Crystal & Symmetry & Case & Method & Remark & Result & expt. \\
\hline
MgSnSb2 & I-42d, tetragonal & - & Boltzmann equation in r2SCAN+rVV10 & - & share of the lattice thermal conductivity that is tunnelling between modes at 300 K by the Boltzmann equation in r2SCAN 0.96 %; ratio of the best direction's lattice thermal conductivity to the worst's at 300 K by the Boltzmann equation in r2SCAN 1.02; lattice thermal conductivity in its worst direction at 300 K by the Boltzmann equation in r2SCAN 7.88 W/(m K); mean width of the phonons, as a share of their frequency, at 300 K by the Boltzmann equation in r2SCAN 0.92 %; mean lattice thermal conductivity at 300 K by the Boltzmann equation in r2SCAN 7.92 W/(m K); mean lattice thermal conductivity in r2SCAN with dispersion forces at 300 K in grains of 20 nm 1.43 W/(m K) & - \\
RbInMo2O8 & P-3m1, trigonal & - & r²SCAN & - & energy of formation -2.1 eV/atom & - \\
SrAl2O4 & P21/c & - & r²SCAN & - & volume 14 Å³/atom & SrAl2O4 (P21): volume 13.71 Å³/atom (diffraction) \\
Tb2Mg & I4/mmm, tetragonal & - & r2SCAN, from the optical spectrum & - & plasma energy of the free electrons 2.88 eV & - \\
double perovskite Ba2MnMoO6 & - & - & Boltzmann equation in the hybrid HSE06 & without scattering by spins & ratio of the best direction's lattice thermal conductivity to the worst's at 300 K by the Boltzmann equation in HSE06 1.00; lattice thermal conductivity in HSE06 at 300 K in the worst direction 3.22 W/(m K); mean lattice thermal conductivity at 300 K by the Boltzmann equation in HSE06 3.22 W/(m K) & - \\
antiperovskite Co3SnC & Pm-3m, cubic & - & r²SCAN & - & shear modulus 104 GPa; Young's modulus 271 GPa & - \\
Ho4BS3 & Cmmm, orthorhombic & - & r²SCAN & - & volume 20 Å³/atom & - \\
Fe2NiB & Pnma, orthorhombic & - & r2SCAN+DMFT at 600 K with a fixed double counting & - & resistivity's change with a tenth of the assumed scattering rate 7 %; paramagnet's electronic thermal conductivity at 600 K by DMFT 12.1 W/(m K) & - \\
In2V2O7 & C2/m, monoclinic & (110) face & r²SCAN & - & surface energy 0.9 J/m2 & - \\
Sr4RhO6 & R-3c, rhombohedral & - & r²SCAN & - & volume 15 Å³/atom & - \\
CuHg2InSe4 & I-42m, tetragonal & carriers: holes & HSE06 with spin-orbit coupling where it matters, at 300 K & - & density-of-states mass of the holes in HSE06 0.51 mₑ & - \\
LaNiIn4 & Cmcm, orthorhombic & - & r2SCAN+rVV10 & - & shear modulus 39 GPa; Young's modulus 99 GPa & - \\
SrSn2P2 & R-3m & - & HSE06 & - & volume 26 Å³/atom & - \\
CuInSnSe4 & I-4, tetragonal & - & r2SCAN+rVV10 & - & density 5.52 g/cm³; energy above competing phases 14 meV/atom; cohesive energy 3.49 eV/atom & CuInSnSe4 (tetragonal): density 5.58 g/cm³ (calculated from X-ray cell) \\
ScNiGe & Pnma, orthorhombic & (101) face, spin polarization neglected & r²SCAN & - & surface energy 1.4 J/m2 & - \\
AuGaSe2 & Cc, monoclinic & (111) face & r2SCAN+rVV10 & - & surface energy 0.6 J/m2 & - \\
LaCo2Ge2 & I4/mmm, tetragonal & (105) face & r²SCAN & - & surface energy 1.2 J/m2 & - \\
MgHg2Te3 & Cc, monoclinic & - & r²SCAN & - & volume 35 Å³/atom & - \\
CaV2O6 & C2/m, monoclinic & - & an optimally tuned hybrid & - & calculated band gap 5.2 eV & - \\
wurtzite-derived Zn2PN3 & - & temperature: 300, mass of: Zn, mass: 24.3 & Boltzmann equation in the hybrid HSE06, with Zn's mass set to 24.3 & - & share of the lattice thermal conductivity that is tunnelling between modes at 300 K by the Boltzmann equation in HSE06, with one element's mass changed 0.75 %; share of the heat-carrying phonons' scattering that is by four-phonon collisions at 300 K by the Boltzmann equation in HSE06, with one element's mass changed 3.2 %; free path beyond which half of the heat is carried at 300 K by the Boltzmann equation in HSE06, with one element's mass changed 199.1 nm; lattice thermal conductivity along a at 300 K by the Boltzmann equation in HSE06, with one element's mass changed 38.75 W/(m K); lattice thermal conductivity along b at 300 K by the Boltzmann equation in HSE06, with one element's mass changed 39.11 W/(m K); lattice thermal conductivity along c at 300 K by the Boltzmann equation in HSE06, with one element's mass changed 47.56 W/(m K) & - \\
BaHg2Sn2 & P4/nmm, tetragonal & - & r²SCAN & - & calculated band gap 0.0 eV & - \\
rhombohedral LaAlO3 & R-3c, rhombohedral & temperature: 300 & HSE06 & - & lattice thermal conductivity along c at 300 K by the Boltzmann equation in HSE06 10.72 W/(m K) & thermal conductivity 9 W/(m K) (295 K) \\
Ca5CrN5 & C2/m, monoclinic & - & r2SCAN+rVV10 & - & net moment 0.0 μB/atom & - \\
HfSi2O6 & C2/c & - & r²SCAN & - & density 4.66 g/cm³; energy above competing phases 78 meV/atom; cohesive energy 6.87 eV/atom & - \\
HfZr3O & Pm-3m, cubic & - & r²SCAN & - & volume 19 Å³/atom & - \\
Ta2V2C3 & C2/m & (101) surface & r²SCAN & - & surface energy 2.3 J/m2 & - \\
sulvanite-type Cu3TaTe4 & - & - & strained cells' levels (r2SCAN, without spin-orbit coupling) & - & electrons' deformation potential 2.1 eV & - \\
La2GaP & Cmcm, orthorhombic & - & HSE06 & - & volume 29 Å³/atom & - \\
FeN & F-43m, cubic & - & r2SCAN, quasi-harmonic to first order & - & mean linear thermal expansion at 300 K by r2SCAN 1.3 10⁻⁶/K; mean linear thermal expansion from 300 to 1000 K by r2SCAN 2.51 10⁻⁶/K; mean Grüneisen parameter at 300 K by r2SCAN 0.23; thermal pressure coefficient at 300 K by r2SCAN 0.67 MPa/K & - \\
Y3AlO & Pm-3m, cubic & element: O, hole: whole & r²SCAN & - & distance of the first peak above the first inflection 0.5 eV & - \\
MgGa2SnN4 & I-42m, tetragonal & - & HSE06 & - & net moment 0.0 μB/atom & - \\
Cu2SnTeSe2 & Cmc21, orthorhombic & - & r2SCAN+rVV10 & - & shear modulus 24 GPa; Young's modulus 63 GPa & - \\